First-principles data

According to DFT-PBEsol, rhombohedral Ru$_8$PbB$_9$ (R3m) (well-separated dopants) has a near-Fermi-level density of states (DOS, window half-width ≈ 0.4 eV) of 0.314 states/eV per atom. At the DFT (r2SCAN) level, Zn substituting for Ag in a sheet of Ag$_2$HfCl$_6$ (1 in every 8 substituted) shows a substitution energy of 0.49 eV. At the HSE12s level, the (10$\bar{1}$0) facet of trigonal ZrTaCSn (P$\bar{3}$m1) (d$_{slab}$ = 11.4 Å) shows a near-Fermi-level density of states (DOS, window half-width ≈ 0.2 eV) of 0.524 states/eV per atom. According to AM05, monoclinic La$_2$InGaO$_6$ (C2/m) (remark: doubtful: it includes the strain energy of another functional's geometry) has a formation energy of -2.58 eV/atom. At the r²SCAN+D3(BJ)-ATM level, F substituting for O (2-fold site) in RbIO3 (Pmn21) (1 in 24) shows a total spin moment per cell of 1 μB and a highest spin magnetic moment among all atomic sites of 0.149 μB. At the hybrid DFT (HSE06) level, Hf4CoZn (P4/mmm) shows a cell volume per atom of 19.2 Å3/atom. At the MS0 level, gold incorporated on the tin sublattice in tetragonal SnHgCu<sub>2</sub>Te<sub>4</sub> (I-42m, No. 121) (1-in-4 replacement) (remark: doubtful: it includes the strain energy of another functional's geometry) shows a substitution energy of 0.58 eV. According to PET-OMAD-S (machine-learned potential), a neutral Rh interstitial in monoclinic Sr$_2$LaRh (Cm) (pure-element reservoirs, 36-atom supercell) has a ΔE$_f$ of -1.13 eV. At the DFT-PBEsol level, the (11-20) surface of BeHfSi (P63/mmc) (9.2 Å film) shows a work function φ of 4.68 eV. At the SevenNet-l3i5 (machine-learned potential) level, the (11-20) surface of Pb2CdSn2S5 (R-3m) (8.1 Å film) shows a surface energy σ of 0.12 J m⁻². According to DFT (LDA), Hg substituting for In (site 2 of 2) in rhombohedral Y$_3$InO$_6$ (R$\bar{3}$) (1 in every 4 substituted) has a calculated width of the largest electronic gap close to E$_F$ of 2.978 eV and a calculated highest occupied to lowest unoccupied eigenvalue gap of 0.000 eV. Experiment gives Y1.5In0.5O3 (alloy, Ia-3) a band gap of 4.7 eV (film, UV-vis transmission). According to PET-OMat-S (machine-learned potential), Ca6AuZn5 (Cmmm) has an arithmetic mean of the Voigt and Reuss shear moduli of 19.90 GPa, a VRH-averaged elastic modulus E of 49.82 GPa, a Poisson's ratio (Hill) of 0.252, a longitudinal sound velocity v$_l$ (polycrystalline) of 3.756 km s⁻¹, a polycrystalline transverse sound velocity of 2.163 km s⁻¹ and a Debye temperature Θ$_D$ from the average sound velocity of 245.0 K. At the HSEsol level, Hf substituting for Nb in tetragonal Ta$_2$NbMo$_5$ (I4/mmm) (1 in every 4 substituted) shows a near-Fermi-level density of states (DOS, window half-width ≈ 0.4 eV) of 0.489 states/eV per atom. According to PET-OMat-S (machine-learned potential), monoclinic LiAuP$_2$ (C2/m) has an arithmetic mean of the Voigt and Reuss shear moduli of 22.97 GPa, a VRH-averaged elastic modulus E of 57.20 GPa, a Poisson's ratio (Hill) of 0.245, a longitudinal sound velocity v$_l$ (polycrystalline) of 3.484 km s⁻¹, a polycrystalline transverse sound velocity of 2.025 km s⁻¹ and a Debye temperature Θ$_D$ from the average sound velocity of 247.7 K. According to DFT-PBEsol, neutral antisite Al on the Ag sublattice (next to 6 Ag, 1 Al and 7 Mg) in monoclinic Mg$_5$Ag$_6$Al (C2/m) (pure-element reservoirs, 24-atom supercell) has a ΔE$_f$ of 0.77 eV. According to DFT-PBEsol, the (11$\bar{2}$0) facet of rhombohedral LaNiCu$_2$ (R3m) (d$_{slab}$ = 8.2 Å) has a near-Fermi-level density of states (DOS, window half-width ≈ 0.2 eV) of 0.656 states/eV per atom.